First-principles data

compound; symmetry; method; volume [Å³ per atom]; observed
K3FeO4; Pnma; r2SCAN+U; 16.8; volume 17.15 Å³/atom (diffraction)